formula; symmetry; case; theory; remark; result; lab value
MgPd2Sr2; C2/c, monoclinic; -; LDA; -; calculated VBM–CBM gap 0.00 eV; -
AuNaC2N2; R-3, rhombohedral; -; MACE-MPA-0 (machine-learned potential); -; heat of formation -0.12 eV/atom; -
Pb2Ge3C5; C2, monoclinic; in the unit cell of Pb2Si3C5; PBEsol; -; average electron effective mass 0.34 m₀; -
RuPdNi2Si4; Pm; +0.75% uniaxial strain along [010]; PBEsol; -; "D(E) averaged from about 0.2 eV below to about 0.2 eV above E_F 0.259 states/eV per atom; E(ε) − E(0) 0.356 meV atom⁻¹; longitudinal stress in uniaxial tension (+) or compression (−) 0.911 GPa"; -
delta′-NbN; -; input structure in space group P63/mmc; r2SCAN; -; heat of formation -1.36 eV/atom; NbN (hexagonal): formation enthalpy -56.8 kcal/mol
MoW2; P-3m1, trigonal; +1.5% equibiaxial strain in (0001); PBEsol; -; "D(E) averaged from about 0.2 eV below to about 0.2 eV above E_F 0.507 states/eV per atom; average v_F 7.615 10⁵ m/s; E(ε) − E(0) 11.37 meV atom⁻¹; average in-plane normal stress (+ tensile, − compressive) 7.827 GPa"; -
PtCo; P6_3/mmc, hexagonal; alternating spin-up and spin-down (10-10) planes; TPSS; -; net spin moment 0.00 μB per atom; PtCo (tetragonal, P4/mmm): saturation moment per atom 1.18 μB (low temperature)
Sr3GeSe4; Pm-3m; -; revPBE; -; "single-crystal elastic constant C44 19.00 GPa; Poisson's ratio (Voigt–Reuss–Hill average) 0.240; v_L (polycrystal) 4.052 km s⁻¹; transverse elastic wave velocity in the polycrystal 2.369 km s⁻¹; Debye temperature from elastic constants 250.6 K"; -
ordered Mg0.75Zn0.25Se; Cm, monoclinic; -; LDA; -; heat of formation -1.03 eV/atom; -
TiCoAl; P3m1; -; PBEsol; -; "D(E) averaged from about 0.2 eV below to about 0.2 eV above E_F 1.090 states/eV per atom; average v_F 1.564 10⁵ m/s"; -
C15 Ni2La; Fd-3m, cubic; +0.5% equibiaxial strain in (110); PET-OMat-S (machine-learned potential); -; volume 16.6 A^3/atom; unstrained Ni2La (Fd-3m): volume 16.56 Å³/atom (diffraction)
ordered Hf0.5Zr0.5O2; P4/mmm, tetragonal; -; MS2; doubtful: it includes the strain energy of another functional's geometry; heat of formation -3.63 eV/atom; -
Sn3Cu2Au; P-3m1, trigonal; -; PET-OMat-S (machine-learned potential); -; "single-crystal elastic constant C44 30.93 GPa; Poisson's ratio (Voigt–Reuss–Hill average) 0.349; v_L (polycrystal) 3.464 km s⁻¹; transverse elastic wave velocity in the polycrystal 1.669 km s⁻¹; Debye temperature from elastic constants 203.1 K"; -
Al2GaScN4; P3m1, trigonal; -; SevenNet-0 (machine-learned potential); -; volume 11.8 A^3/atom; -
ordered Mg0.5Zn0.5O; R3m, rhombohedral; +2.4% biaxial strain in (0001), no Poisson relaxation; RPBE; -; calculated VBM–CBM gap 1.56 eV; Mg0.5Zn0.5O (alloy): band gap 4.5 eV (film)
Ti2ZrNbO8; I-4m2, tetragonal; -; PBE; -; "density 4.620 g/cc; average nearest-neighbor distance 1.863 Å; cell length a 6.764 Å; lattice parameter c 6.409 Å; avg. NN distance at the Nb site (8 neighbors) 2.191 Å"; -
TaSiC2; P3m1, trigonal; +1.5% shear deformation between [11-20] and [1-100]; PBEsol; -; "D(E) averaged from about 0.2 eV below to about 0.2 eV above E_F 0.482 states/eV per atom; average v_F 3.354 10⁵ m/s; E(ε) − E(0) 1.138 meV atom⁻¹; shear stress σ_s 1.946 GPa"; -
Ti2CrN3; P-3m1; -; r2SCAN; -; net spin moment 0.40 μB per atom; -
ordered Cs0.5K0.5F; P4/mmm, tetragonal; -; PET-MAD-S 1.6 (machine-learned potential); -; "arithmetic mean of the Voigt and Reuss shear moduli 11.32 GPa; Young's modulus (Voigt–Reuss–Hill average) 29.59 GPa; single-crystal elastic constant C11 41.14 GPa; single-crystal elastic constant C12 25.40 GPa; single-crystal elastic constant C13 9.78 GPa; single-crystal elastic constant C33 57.28 GPa"; -
t-ZrO2; -; -2.4% uniaxial strain parallel to [001]; MACE-MPA-0 (machine-learned potential); -; lowest zone-centre optic mode frequency (negative when imaginary) 44.40 cm^-1; -
Li2HfWO6; R3; -4.5% uniaxial strain along [0001]; SevenNet-0 (machine-learned potential); -; volume 10.9 A^3/atom; -
NbTa2TiC4; Cmmm, orthorhombic; -; r2SCAN; -; D(E) averaged from about 0.2 eV below to about 0.2 eV above E_F 0.308 states/eV per atom; -
NiPtCo; Imm2, orthorhombic; -1% equibiaxial strain in (001); PBEsol; -; net spin moment 0.94 μB per atom; -
V2SSe2; P-3m1; at 4 GPa; LDA; -; "D(E) averaged from about 0.2 eV below to about 0.2 eV above E_F 0.718 states/eV per atom; largest atomic spin magnetic moment 0.001 μ_B"; -
Mo5B2Si; I4/mcm, tetragonal; +2.4% equibiaxial strain in (001); revPBE; -; D(E) averaged from about 0.4 eV below to about 0.4 eV above E_F 0.648 states/eV per atom; -
Cd2SiGeO6; R3, rhombohedral; -; LDA; -; volume 10.6 A^3/atom; -
Ga4TeSe2S; P3m1, trigonal; -; GW (G0W0@PBE); -; calculated VBM–CBM gap 1.17 eV; -
Ti2AlCuO6; R3, rhombohedral; -3% [1-100] uniaxial strain, lateral dimensions fixed; r2SCAN; -; "E(ε) − E(0) 10.54 meV atom⁻¹; longitudinal stress in uniaxial tension (+) or compression (−) -11.77 GPa"; -
Sr2ZrRuO6; I4/m; +1% uniaxial strain along [001]; PBE; -; average strain perpendicular to the loading direction -0.270 %; -
NiPtIrFe; P2/m, monoclinic; in the unit cell of FeCoPtNi; LDA; -; calculated VBM–CBM gap 0.00 eV; -
GeBi2Sb2Se7; P-3m1, trigonal; -; r2SCAN+rVV10; doubtful: the gap is so narrow that the bands may be inverted; average electron effective mass 0.14 m₀; -
Al2GaIn2N5; R3m, rhombohedral; +2.4% equibiaxial strain in (0001); PBEsol; -; out-of-plane strain ε_⊥ for the (0001) orientation -1.167 %; -